[r²SCAN] Ti2AlN (P63/mmc), at 15 GPa: phonon-limited in-plane resistivity ρab at room temperature = 12.66 μΩ-cm, phonon-limited resistivity along the c axis at room temperature = 19.55 μΩ-cm, e-ph coupling constant = 0.261, electron MFP at room temperature = 9.914 nm; vs expt.: Ti2AlN (P63/mmc) at ambient pressure: resistivity = 34.3 μΩ cm (300 K, residual resistivity ratio 2.8), resistivity = 25 μΩ cm (300 K, residual resistivity ratio 8.6)
[PBEsol] BaAlSi (P-6m2): phonon-limited in-plane resistivity ρab at room temperature = 56.10 μΩ-cm, phonon-limited resistivity along the c axis at room temperature = 209.6 μΩ-cm, e-ph coupling constant = 0.785, electron MFP at room temperature = 2.964 nm
[PBEsol] LaNi2P2 (I4/mmm): phonon-limited in-plane resistivity ρab at room temperature = 28.07 μΩ-cm, phonon-limited resistivity along the c axis at room temperature = 17.07 μΩ-cm, e-ph coupling constant = 0.335, electron MFP at room temperature = 7.871 nm; vs expt.: resistivity = 152 μΩ cm (polycrystal, 300 K, four-probe ac)
[PBEsol] Nb2CSn (P63/mmc), on the lattice of Nb2CAs: phonon-limited in-plane resistivity ρab at room temperature = 15.69 μΩ-cm, phonon-limited resistivity along the c axis at room temperature = 14.07 μΩ-cm, e-ph coupling constant = 0.290, electron MFP at room temperature = 11.12 nm; vs expt.: unstrained Nb2CSn (211 MAX phase, P63/mmc): resistivity = 57.7 μΩ cm (300 K); unstrained Nb2CSn (P63/mmc): resistivity = 58 μΩ cm (300 K)
[PBEsol] rhombohedral molybdenum diboride: phonon-limited in-plane resistivity ρab at room temperature = 12.72 μΩ-cm, phonon-limited resistivity along the c axis at room temperature = 6.161 μΩ-cm, e-ph coupling constant = 0.376, electron MFP at room temperature = 9.947 nm; vs expt.: MoB2 (phase not stated): resistivity = 45 μΩ cm (293 K)
[PBEsol] ZrTiN2 (P4/nmm), 2 + 2 superlattice: phonon-limited in-plane resistivity ρab at room temperature = 27.49 μΩ-cm, phonon-limited resistivity along the c axis at room temperature = 22.62 μΩ-cm, e-ph coupling constant = 1.078, electron MFP at room temperature = 3.226 nm
[PBEsol] hcp cadmium (P63/mmc): phonon-limited in-plane resistivity ρab at room temperature = 7.267 μΩ-cm, phonon-limited resistivity along the c axis at room temperature = 9.017 μΩ-cm, e-ph coupling constant = 0.432, electron MFP at room temperature = 16.33 nm; vs expt.: resistivity = 6.35 μΩ cm (in the basal plane, 273 K), resistivity = 7.73 μΩ cm (hexagonal, single crystal, along c, 273 K), electron–phonon coupling constant = 0.38 (hcp)
[r²SCAN] hcp Hf (P63/mmc): phonon-limited in-plane resistivity ρab at room temperature = 27.74 μΩ-cm, phonon-limited resistivity along the c axis at room temperature = 26.35 μΩ-cm, e-ph coupling constant = 0.383, electron MFP at room temperature = 5.541 nm; vs expt.: resistivity = 32 μΩ cm (hexagonal, single crystal, in the basal plane, 273 K), resistivity = 32.7 μΩ cm (hexagonal, single crystal, along c, 273 K), electron–phonon coupling constant = 0.34 (empirical, from tunnelling, Tc and specific heat)
[r²SCAN] ZrVB2 (P4/mmm), on the lattice of ZrVC2: phonon-limited in-plane resistivity ρab at room temperature = 7.118 μΩ-cm, phonon-limited resistivity along the c axis at room temperature = 6.765 μΩ-cm, e-ph coupling constant = 0.316, electron MFP at room temperature = 13.57 nm
[PBEsol] Ti2InC (P63/mmc), +2% biaxial strain in the (0001) plane: phonon-limited in-plane resistivity ρab at room temperature = 9.276 μΩ-cm, phonon-limited resistivity along the c axis at room temperature = 42.34 μΩ-cm, e-ph coupling constant = 0.135, electron MFP at room temperature = 17.96 nm; vs expt.: unstrained Ti2InC (P63/mmc): resistivity = 20 μΩ cm (polycrystal, 295 K), resistivity = 20 μΩ cm (300 K)
[PBEsol] RuNi (R-3m): phonon-limited in-plane resistivity ρab at room temperature = 10.20 μΩ-cm, phonon-limited resistivity along the c axis at room temperature = 11.19 μΩ-cm, e-ph coupling constant = 0.482, electron MFP at room temperature = 5.031 nm
[PBEsol] NiAl2 (P-3m1): phonon-limited in-plane resistivity ρab at room temperature = 7.227 μΩ-cm, phonon-limited resistivity along the c axis at room temperature = 7.038 μΩ-cm, e-ph coupling constant = 0.267, electron MFP at room temperature = 14.55 nm